Simulation summary

At the HSE06+D3 level, 3R-molybdenum diselenide (R3m) (under uniaxial strain of -3% in the [11-20] direction) (remark: without LO-TO splitting) shows a highest zone-center phonon of 374 cm-1. In experiments on MoSe2 (bilayer, P63/mmc), the highest zone-centre phonon is 354 cm⁻¹ (few layers, 2 layers, 4 K, near-resonant Raman).
At the HSE12 level, Sc3GeSe2 (Immm) (under uniaxial strain of -3% in the [100] direction) shows a computed band gap of 0.0 eV.
According to DFT-HSE06, FeRuGa6 (Pmn21) has a formation energy of -0.2 eV/atom.
At the r²SCAN+rVV10 level, NaSnCl3 (sodium tin trichloride) (Cmc21) (remark: without LO-TO splitting) shows a highest zone-center phonon of 255 cm-1.